At the r2SCAN+D3(BJ)+SOC level, C7BrF4N (#33) (P = 3 GPa) shows a conduction-band effective mass of 2.81 m₀.
At the LDA level, Zn2BeSe2Te (#156) (+1.5% equibiaxial strain in (10-10)) shows a computed minimum direct band gap of 0.313 eV.
At the rVV10 level, Ta2NiBr12 (#2) (remark: doubtful) shows a conduction-band effective mass of 2.19 m₀.
According to GGA-PBEsol, Nb2CaSrO6 (#123) has a density of states within about 0.2 eV of the Fermi energy of 0.246 states/eV per atom.
At the optB88-vdW level, YAu (Cmcm) shows a formation energy from the elements of -0.99 eV/atom.
According to r²SCAN, AlGaIn4P6 (#8) (fixed In4GaAlAs6 cell) has a computed band gap of 0.81 eV.
According to r2SCAN+D3(BJ), BaAs (#187) has a computed band gap of 0.52 eV.
At the SevenNet-l3i5 (machine-learned potential) level, CuAu3 (#59) (+0.8% equibiaxial strain in (001)) shows an E_strain of 0.753 meV atom⁻¹ and an average in-plane stress (tensile positive) of 0.892 GPa.
According to PBE0, PbGeAs2 (#122) (remark: doubtful: the run may have ended in a false, metastable or unconverged electronic or spin state) has a computed band gap of 0.20 eV.
At the r²SCAN level, RuMnYGe2 (#119) shows a volume of 17.4 Å³/atom.
At the r²SCAN level, Al3InAsPSb2 (#24) shows a volume of 26.8 Å³/atom.
At the EAM (force field) level, PdCo9Fe2 (#156) (remark: without LO-TO splitting) shows a highest-frequency Γ mode without LO–TO splitting of 315 cm⁻¹.
According to r²SCAN, Ba4AsI5 (#71) (remark: doubtful) has a conduction-band effective mass of 0.51 m₀.
At the r²SCAN level, CoMn2Ge (#216) (P = 16 GPa) (remark: doubtful) shows a lattice constant a of 5.611 Å, a calculated density of 9.077 g/cc, a mean NN distance of 2.430 Å, a shortest Co–neighbor distance in the first coordination shell of 2.430 Å and a longest Co–X distance (X = first-shell neighbor) of 2.430 Å. Measurements on CoMn2Ge (F-43m) at ambient pressure find a = 5.8 Å (polycrystal, powder XRD).
According to r2SCAN+D3(BJ), Cu3BS4 (#121) has a formation energy from the elements of -0.46 eV/atom.
At the HSE level, Ba2SrCu3In9 (Fmm2) (remark: doubtful: it includes the strain energy of another functional's geometry) shows a formation energy from the elements of -0.37 eV/atom.
At the sX-LDA level, orthorhombic BaSi2 (P = 4 GPa) shows a computed band gap of 0.81 eV. In experiments on BaSi2 (Pnma) at ambient pressure, the band gap is 1.3 eV.
At the WC level, SiTe2 (#140) shows a density of states within about 0.2 eV of the Fermi energy of 0.456 states/eV per atom.
According to GAM, SnIn2S (#122) (+4.5% equibiaxial strain in (001)) has a volume of 36.1 Å³/atom.
According to r²SCAN, Ga4PdCo2Ir (#5) has a total magnetic moment per atom of 0.29 μB per atom.
At the MACE-MPA-0 (machine-learned potential) level, PtNi3Co2Ge6 (#6) shows a volume of 13.7 Å³/atom.
At the LDA level, CrSe (#194) shows a volume of 15.5 Å³/atom. Measurements on CrSe (P63/mmc) find a volume of 17.69 Å³/atom (diffraction).
At the GGA-PBEsol level, CoRhCaP2 (#119) shows a volume of 14.5 Å³/atom.
According to PET-OMAD-S (machine-learned potential), GaAl3Hg2Te8 (#5) has a VRH shear modulus G of 17.25 GPa, a polycrystalline Young's modulus (Hill) of 43.11 GPa, a Poisson's ratio (Voigt–Reuss–Hill average) of 0.249, a polycrystalline longitudinal sound velocity of 2.956 km/s, a v_t (polycrystal) of 1.708 km/s and a Debye characteristic temperature from elastic data of 178.7 K.
At the PET-OMat-S (machine-learned potential) level, Al4AgCaGe2 (#166) shows a C44 of 32.80 GPa, a Poisson's ratio (Voigt–Reuss–Hill average) of 0.290, a polycrystalline longitudinal sound velocity of 5.038 km/s, a v_t (polycrystal) of 2.741 km/s and a Debye characteristic temperature from elastic data of 331.1 K.
At the BEEF-vdW level, LaMnGe (P4/nmm) shows a volume of 21.6 Å³/atom.
According to vdW-DF-cx, P4Ta2O11 (#2) has a computed minimum direct band gap of 2.181 eV.
According to MACE-MPA-0 (machine-learned potential), MnNi5Ga4 (P4/mmm) (remark: without LO-TO splitting) has a highest-frequency Γ mode without LO–TO splitting of 252 cm⁻¹.
At the TM level, AgSc3CdMg (#139) (-2% equibiaxial strain in (110)) shows a density of states within about 0.4 eV of the Fermi energy of 0.968 states/eV per atom.
At the HSE level, Pb5SnS5Se (Pm) (+2% uniaxial strain along [100]) shows a volume of 27.2 Å³/atom.
At the mTASK level, Ti5ScN6 (#12) shows a density of states within about 0.4 eV of the Fermi energy of 0.339 states/eV per atom.
At the r2SCAN+D3(BJ) level, C8H6S2 (#14) (+3.6% [001]/[010] shear strain) shows an E_strain of 0.295 meV atom⁻¹ and a shearing stress of 0.230 GPa.